Simulation summary

Compound	Space group	Case	Method	Remark	Result	expt.
ordered Ga0.75Al0.25P	#38	P = 1.5 GPa	GW (G0W0@PBE)	-	computed minimum direct energy gap 2.131 eV	-
Mg3SSeTe	#44	-	LAK	doubtful: it includes the strain energy of another functional's geometry	formation energy -1.3 eV per atom	-
AuHgPb8	#21	under biaxial strain of +3% in the (010) plane	MACE-MPA-0 (machine-learned potential)	-	cell volume per atom 32 Å³ per atom	-
ordered Ge0.5Si0.5O2	#143	P3 chemical order, 50% hetero-pairs	DFT (PBE)	-	crystal density 2.660 g/cm^3; mean nearest-neighbour (NN) spacing 1.664 Å; cell parameter a 5.150 Å; lattice constant c 17.91 Å	-
PbSe2Zn	#166	under biaxial strain of -1.2% in the (0001) plane	SevenNet-l3i5 (machine-learned potential)	-	strain energy 1.882 meV per atom; average in-plane stress (tensile positive) -1.049 GPa	-
AlIn3N6Sc2	#69	Fmmm chemical order, 67% hetero-pairs	PET-MAD-S 1.6 (machine-learned potential)	-	bulk modulus B_0 204 GPa	-
GeSSe	#156	-	PBE+D3(BJ)	-	G_VRH 22.28 GPa; Young's modulus E in the Hill approximation 56.34 GPa; stiffness matrix element C11 124.0 GPa; stiffness matrix element C12 40.85 GPa; stiffness matrix element C13 16.72 GPa; stiffness matrix element C33 36.08 GPa	-
Heusler Co2SnTi	-	P = 3 GPa	MACE-MPA-0 (machine-learned potential)	-	cell volume per atom 14 Å³ per atom	Co2SnTi (Fm-3m) at ambient pressure: volume = 13.91 Å³/atom (diffraction)
rock-salt ClLi	-	under biaxial strain of -2% in the (001) plane	WC	-	electron effective mass m* 0.46 mₑ	-
C54 TiSi2	Fddd	-1.5% uniaxial strain along [100]	optB88-vdW	-	average DOS within approximately ±0.2 eV of the Fermi level 0.383 states/eV per atom; strain energy 2.655 meV per atom; applied uniaxial stress (σ > 0 for tension) -3.931 GPa	-
AlS8W4	#216	-	BLYP	-	computed VBM–CBM gap 0.0 eV	-
B20 MnSi	#198	under biaxial strain of -1.5% in the (001) plane	PET-OMat-S (machine-learned potential)	-	strain energy 6.042 meV per atom; average in-plane stress (tensile positive) -5.691 GPa	-
WMo3S8	Pmm2	-	HSE06@PBE	-	computed minimum direct energy gap 2.004 eV	-
Bi2MnTe4	-	free-standing 2D crystal	DFT (PBE)	-	highest spin moment of any atom 4.063 Bohr magnetons	-
NbMoN2	P-3m1	-	r2SCAN+rVV10	-	average DOS within approximately ±0.2 eV of the Fermi level 0.389 states/eV per atom; mean Fermi velocity ⟨v_F⟩ 6.055 10⁵ m/s	-
C2HfNb	#123	under biaxial strain of +1.6% in the (100) plane	DFT (PBEsol)	-	cell volume per atom 12 Å³ per atom	-
ordered In0.25Ga0.75S	#156	-	HSE06@PBE	-	computed minimum direct energy gap 1.969 eV	-
GeO6Pb2	#21	-	PBE+U	-	electron effective mass m* 0.35 mₑ	-
NiPd	#166	-1% uniaxial strain parallel to [11-20]	MEAM (force field)	-	cell volume per atom 13 Å³ per atom	-
CdP4Pd	#7	keeping the PdZnP4 lattice	DFT (PBEsol)	-	mean nearest-neighbour (NN) spacing 2.240 Å; mean distance between the cadmium site and the 5 closest atoms 2.594 Å	-
FeMn2Pt3	#65	-	DFT-LDA	-	crystal density 15.88 g/cm^3; mean nearest-neighbour (NN) spacing 2.612 Å; cell parameter a 3.782 Å; unit-cell parameter b 11.33 Å; lattice constant c 3.663 Å; mean distance between the platinum site and the 12 closest atoms 2.646 Å	-
VMoC2	P4/mmm	-	DFT-LDA	-	lowest ω_opt(Γ) (< 0 if imaginary) 198.6 cm^-1	-
O4TaW	#119	P = 12 GPa, starting from F222	DFT (PBEsol)	-	average DOS within approximately ±0.2 eV of the Fermi level 0.206 states/eV per atom; enthalpy relative to the I-4m2 phase 0.000 meV per atom	-
RuSi	F-43m	-	PW91	-	computed VBM–CBM gap 0.3 eV	RuSi (P213): band gap = 0.26 eV (electrical transport)